DFT results

Task: estimate the GGA-PBE result for La2Ru6InSi3 in #25 (+1.5% uniaxial deformation along [001]).
Answer: theoretical E_gap 0.00 eV

Task: estimate the AM05 result for InGaNAs in #160 (+2.4% biaxial (0001) strain at constant perpendicular cell length).
Answer: theoretical E_gap 0.00 eV

Q: What does WC give for Zr2NbN3 in #139 ([001] axis strained by +1.5%, remaining dimensions unchanged)?
A: The theoretical E_gap is 0.00 eV.

Task: estimate the HSE03 result for ScAlN2 in #123 (+1.6% biaxial (110) strain at constant perpendicular cell length).
Answer: theoretical E_gap 1.65 eV

Task: estimate the PBEsol0 result for zinc-blende InAs in F-43m (at 4 GPa).
Answer: theoretical E_gap 0.92 eV
When InAs (sphalerite, F-43m) at ambient pressure is measured, the band gap is 0.36 eV (at Γ).

Q: What does PBE+D3 give for B1 LaP?
A: The theoretical E_gap is 0.00 eV.

Task: estimate the GW (G0W0 from PBEsol) result for KZnP in #194 (+1% biaxial strain parallel to (0001)).
Answer: theoretical E_gap 1.43 eV

Q: What does HSE06@PBE give for Ga6PAs5 in Cm?
A: The theoretical E_gap is 1.13 eV.

Q: What does GGA-PBEsol give for ZrGa3 in #221?
A: The theoretical E_gap is 0.00 eV.
As measured, ZrGa3 (I4/mmm) has a band gap of 0 eV (a metal, no gap).

Task: estimate the LDA result for BaFBr in #129 (in the BaFCl lattice).
Answer: theoretical E_gap 4.36 eV
Measurements on unstrained BaFBr (P4/nmm) find an optical gap of 7.6 eV (excitation spectrum threshold).

Task: estimate the GGA-PBE result for Hf4ZrN5 in R-3m (at 6 GPa).
Answer: theoretical E_gap 0.00 eV

Task: estimate the SCAN result for CaCl2 in Fm-3m (+1.12% shear strain between [110] and [001]).
Answer: theoretical E_gap 5.37 eV
Experimentally, unstrained CaCl2 (Pnnm) has a band gap of 10.5 eV (single crystal, XPS and quantum yield).

Task: estimate the WC result for BiInO3 in #62.
Answer: theoretical E_gap 2.26 eV

Q: What does GW (G0W0 from PBE) give for Al3PAsSb in Imm2?
A: The theoretical E_gap is 1.74 eV.

Task: estimate the HSE06 result for ZnTe (+2.4% biaxial strain parallel to (001)).
Answer: theoretical E_gap 1.50 eV
Experimentally, unstrained ZnTe (cubic, F-43m) has a band gap of 2.28 eV (300 K, direct).

Task: estimate the HSE06@PBE result for a 2D sheet of Bi3SbTe6 (uniaxial strain ε_xx = +1.2%, x ∥ shortest lattice vector).
Answer: theoretical E_gap 1.21 eV

Q: What does r2SCANh give for AgCuCl2 in #166 (remark: doubtful: the step to a band edge, which was taken from another method's bands, may not hold here)?
A: The theoretical E_gap is 1.47 eV.

Task: estimate the GGA-PBE result for CrMnCl6 in #146.
Answer: theoretical E_gap 0.00 eV

Task: estimate the WC result for Pt6GeSi2 in #157 (+2.25% biaxial strain parallel to (0001)).
Answer: theoretical E_gap 0.00 eV

Q: What does HSE06 give for orthorhombic tridymite (SiO2) in C2221 (-2% biaxial strain in the (001) plane)?
A: The theoretical E_gap is 7.35 eV.
Experimentally, unstrained SiO2 (phase not stated) has a band gap of 8.6 eV (bulk).

Q: What does GGA-PBEsol give for IrNiGeSi in Pmc21 (-0.5% uniaxial strain along [010])?
A: The theoretical E_gap is 0.00 eV.

Task: estimate the GGA-PBE result for ZrPb3 in #139.
Answer: theoretical E_gap 0.00 eV

Q: What does GGA-PBEsol give for TaCoNiSi2 in I-4m2 (on the lattice of HfCoNiSi2)?
A: The theoretical E_gap is 0.00 eV.

Q: What does r²SCAN give for Bi2MoO6 in #64?
A: The theoretical E_gap is 0.37 eV.
In the lab, Bi2MoO6 (Pca21) shows a band gap of 2.7 eV (approximate value).

Q: What does LDA give for a 2D sheet of MoSSe?
A: The theoretical E_gap is 1.75 eV.

Q: What does GGA-PBE give for WMo in #67 (-2% biaxial strain parallel to (010))?
A: The theoretical E_gap is 0.00 eV.

Task: estimate the LDA result for WN in #139 (+2.4% biaxial strain parallel to (001)).
Answer: theoretical E_gap 0.00 eV

Task: estimate the HSE06 result for WS3 in #130.
Answer: theoretical E_gap 1.38 eV

Task: estimate the GGA-PBE result for Bi2AlN3 in #164 (at p = 3 GPa).
Answer: theoretical E_gap 0.00 eV

Task: estimate the HSE06@PBE result for CaZn2P2 in #164 ([0001] axis strained by -3%, remaining dimensions unchanged).
Answer: theoretical E_gap 1.36 eV

Q: What does HSE06@PBE give for Ga2AlN3 in #8 (-1.5% biaxial strain parallel to (001))?
A: The theoretical E_gap is 4.01 eV.
In the lab, Ga2AlN3 (alloy, P63mc) shows a band gap of 4.09 eV (film, photoluminescence peak).

Task: estimate the HSEsol result for rock-salt AlSb in Fm-3m.
Answer: theoretical E_gap 0.00 eV
Experiment gives AlSb (sphalerite, F-43m) a band gap of 1.6 eV (298 K).